formula	symmetry	method	atomic volume [Å3/atom]	measured
VAu	P21/m	WC	15.3	-
intermetallic HfZn3Al3	No. 166	r²SCAN	17.9	-
RbBr (rubidium bromide)	No. 160	HSE06	42.4	RbBr (Fm-3m): volume = 40.65 Å³/atom (diffraction)
cesium technetium bromide (Cs2TcBr6)	No. 225	MACE-MPA-0 (machine-learned potential)	37.5	-
Rb3TaSe3Te	No. 36	PET-OMAD-S+D3(BJ) (machine-learned potential)	33.8	-
hafnium titanium gallium silicide (HfTiGaSi2)	No. 8	PBEsol	15.7	-
AgInSTe	No. 9	HSE06	29.1	-
intermetallic TaMo5W3	No. 44	r²SCAN	16.0	-